Simulation summary

LiNbO3-type zinc metastannate (No. 161) was studied in r²SCAN, quasi-harmonic to first order, where its average linear CTE at 300 K (r2SCAN) equals 7.3 ×10⁻⁶ K⁻¹, its mean linear CTE (300–1000 K, r2SCAN) equals 8.7 ×10⁻⁶ K⁻¹, its r2SCAN-calculated mean Grüneisen constant at 300 K equals 1.45 and its r2SCAN thermal pressure coefficient at 300 K equals 4.13 MPa/K.
Within DFT-r2SCAN, cubic Fe17Ni12 (No. 217) is found to have a volume of 12 Å^3/atom.
Within DFT-r2SCAN, a (51-1)-oriented monoclinic Fe8Co2Cu surface (No. 12) is found to have an electron work function of 4.8 eV.
orthorhombic Cs2Mg3Te4 (No. 72) was studied in DFT-HSE06, where its computed Eg equals 3.4 eV.
CuAlTeS (Cc) was studied in a learned potential, Reuss's bound at 300 K, on a structure that the potential relaxed and DFT didn't, where its Reuss bulk modulus at 300 K from a machine-learning interatomic potential equals 67.3 GPa.
Within r²SCAN+U, CoF3 (C2/c) is found to have an enthalpy of formation of -2.1 eV per atom. In experiments on CoF3 (R-3c), the formation enthalpy is -185 kcal/mol (298 K).
rhombohedral Sn3Se4 (No. 166) was studied in r²SCAN+rVV10, where its enthalpy of formation equals -0.4 eV per atom.
monoclinic Na2P (No. 12) was studied in DFT-r2SCAN, where its computed Eg equals 0.3 eV.
Within DFT-HSE06, trigonal BaCd2Cl6 (No. 162) is found to have a computed direct band gap of 5.51 eV and a computed band-gap energy (incl. SOC) of 5.34 eV.
rhombohedral Ca2NBr (calcium nitride bromide) (No. 166) was studied in r²SCAN+rVV10, where its bulk modulus equals 64 GPa.
monoclinic Ca3(TeO3)2Br2 (No. 12) was studied in r²SCAN+rVV10, where its crystal density equals 3.97 g/cc, its energy relative to the most stable decomposition products equals 60 meV atom⁻¹ and its E_coh equals 4.63 eV per atom.
orthorhombic SbF3 (antimony trifluoride) (No. 40) was studied in DFT-HSE06, where its computed Eg equals 5.9 eV. As measured, SbF3 (Ama2) has an optical gap of 4.3 eV (UV-vis-NIR absorption edge).
Within DFT-r2SCAN, Nb3SeS3 (P63/m) is found to have a volume of 21 Å^3/atom.
a (010)-oriented monoclinic CaNb3O8 surface (No. 8) was studied in DFT-r2SCAN, where its surface formation energy equals 0.8 J m-2.
Ti2SiC MAX phase (no spin) was studied in DFT-r2SCAN, where its enthalpy of formation equals -0.9 eV per atom.
Within r²SCAN+rVV10, monoclinic Sb2OSe2 (No. 12) is found to have a net magnetic moment μ of 0.0 μB/atom.
Within DFT-PBEsol, a (221)-oriented cubic LiPtAl2 surface (No. 225) is found to have a surface formation energy of 1.4 J m-2.
monoclinic Ti8C3N4 (No. 12) was studied in DFT-r2SCAN, where its volume equals 10 Å^3/atom.
Within DFT-r2SCAN, Ti2Ta3B6 (Amm2) is found to have a volume of 10 Å^3/atom.
Within DFT-HSE06, tetragonal Ag2MnGeS4 (No. 82) is found to have a highest magnetic moment on any atom of 4.32 μB, a μ_0M_s of 0.00 T and a magnetic energy difference ΔE = E_other − EFM (lowest-energy other order) of -3 meV per magnetic atom.
Within DFT-r2SCAN, double perovskite Ca2GdTaO6 (remark: the magnetic order is undecided) is found to have a highest magnetic moment on any atom of 6.84 μB, a μ_0M_s of 0.61 T and a magnetic energy difference ΔE = E_other − EFM (lowest-energy other order) of 0.0 meV per magnetic atom.
Within DFT-r2SCAN, hexagonal CaZnSn (No. 194) is found to have a net magnetic moment μ of 0.0 μB/atom.
Within DFT-HSE06, perovskite calcium titanate (No. 62) is found to have a computed Eg of 3.9 eV. As measured, it has a band gap of 3.46 eV (orthorhombic perovskite).
The (11-21) surface plane of hexagonal Li2S (lithium sulfide) (No. 194) was studied in DFT-r2SCAN (remark: perhaps lowered by a distortion), where its surface formation energy equals 0.4 J m-2.